Computed values

formula; space group; system; method; remark; result; measured
GaAs (gallium arsenide); -; -1.5% equibiaxial strain in (111); PBEsol on HSE06 bands+SOC; -; "direction-averaged μe at room temperature 8208 cm²/Vs; average electron mobility in the strained plane at room temperature 8059 cm²/Vs; electron mobility μe normal to the strain plane at room temperature 8507 cm²/Vs; directionally averaged hole mobility at room temperature 754.1 cm²/Vs; μp (∥ strained plane, avg., 300 K) 1004 cm²/Vs; 300 K hole mobility in the direction normal to the strained plane 254.9 cm²/Vs"; "unstrained GaAs (F-43m): electron mobility 8500 cm²/(V s) (300 K, handbook's upper value for pure samples); unstrained GaAs (zincblende, F-43m): hole mobility 400 cm²/(V s) (300 K, pure)"
CoAs; P63/mmc; -; DFT-PBEsol; without LO-TO splitting; highest phonon wavenumber at q = 0 (without LO–TO splitting) 332 cm-1; -
rhombohedral ordered In0.5Al0.5N; R3m; -; DFT-PBEsol; -; "elastic stiffness coefficient c33 345.0 GPa; elastic stiffness coefficient c44 61.20 GPa; νH 0.300; hardness (Vickers, empirical estimate) 11.30 GPa; isotropic aggregate VP 6.913 km s⁻¹; polycrystalline shear wave velocity 3.693 km s⁻¹"; -
rhombohedral ordered Mg0.5Zn0.5O; R-3m; +3% equibiaxial strain in (0001); DFT-PBEsol; -; cell volume per atom 10 Å³ per atom; -